HfZrSn2S8 (space group P2/m) (1 + 1 superlattice) was studied in HSE06+D3(BJ), where its median of the optical transition energies equals 5.991 eV.
VWB4 (space group Pmma, No. 51) (2 + 2 superlattice) was studied in PET-MAD-S 1.6 (machine-learned potential), where its average volume per atom equals 8 Å³/atom.
Within PBEsol, Y4GePTe2 (space group Cmmm, No. 65) is found to have an average volume per atom of 26 Å³/atom.
Within LDA, Nb2CoIrSi2 (space group P-4m2, No. 115) (1 + 1 superlattice) is found to have a G_VRH of 102.7 GPa, a Hill Young's modulus EH of 266.9 GPa, a ν_VRH of 0.299, a vL (polycrystal) of 6.366 km/s, a transverse wave speed cT in a polycrystalline solid of 3.406 km/s and an elastic-constant Debye temperature TD of 455.1 K.
Within PBEsol, VFeNi2 (space group P4/mmm) (remark: doubtful) is found to have an enthalpy of formation of -0.2 eV/atom.
antiperovskite Sr3SnO (space group Pm-3m) was studied in B1WC (remark: doubtful: the run may have ended in a false, metastable or unconverged electronic or spin state), where its calculated energy band gap equals 0.0 eV.
In the lab, FeCo2Ge (Fm-3m) shows a formation enthalpy of -46.39 kJ/mol (powder, 298 K, high-temperature direct synthesis calorimetry). full-Heusler FeCo2Ge was studied in HSE06, where its enthalpy of formation equals -0.4 eV/atom.
Within HSE06, SrPtSnSiGe (space group P4mm, No. 99) (2 + 2 superlattice) is found to have an electronic DOS in a window of about ±0.4 eV centered on the Fermi energy of 0.235 states/eV per atom.
CdInSbSe (space group R3m, No. 160) was studied in PET-OMat-S (machine-learned potential), where its B0 equals 37 GPa.
TiMoS2Te2 (space group P3m1, No. 156) was studied in r2SCAN+rVV10, where its calculated energy band gap equals 0.0 eV.
Within PET-OMat-S (machine-learned potential), La4Au3Ga (space group Pmm2, No. 25) is found to have an enthalpy of formation of -0.8 eV/atom.
Within PBEsol, TaNbCo4 (space group Pmma) (2 + 2 superlattice) is found to have an enthalpy of formation of -0.2 eV/atom.
Within HSE06, Ag2AlGaO4 (space group R-3m, No. 166) (2 + 2 superlattice) is found to have a me* of 0.48 m₀.
Within r2SCAN, Pt6AgAu (space group P4/mmm, No. 123) (1 + 1 superlattice) is found to have an enthalpy of formation of 0.0 eV/atom.
Within PBEsol, CoPtNi (space group P-6m2, No. 187) is found to have an enthalpy of formation of 0.0 eV/atom.
Within PBEsol, AlGaN2 (space group P3m1, No. 156) (1 + 1 superlattice) is found to have a B0 of 196 GPa.